Computed values

| compound | space group | system | theory | remark | result | observed |
|---|---|---|---|---|---|---|
| trigonal Al2CS | P3m1, #156 | - | PET-MAD-S 1.6+D3(BJ) (machine-learned potential) | without LO-TO splitting | highest zone-center phonon 749 cm⁻¹ | - |
| hexagonal Ta2NbV3N6 | P-6, #174 | - | WC | - | density of states within about 0.4 eV of the Fermi level 0.238 states/eV per atom | - |
| AgCuS | Cmcm | - | LDA | - | volume 17.2 Å³ per atom | volume 18.00 Å³/atom (diffraction) |
| trigonal ScYAlN3 | P3m1, #156 | Pb substitutional on Y, 1 out of 4 | AM05 | doubtful | net spin moment of the cell 0.327 μB; largest spin moment on one atom 0.043 μB | - |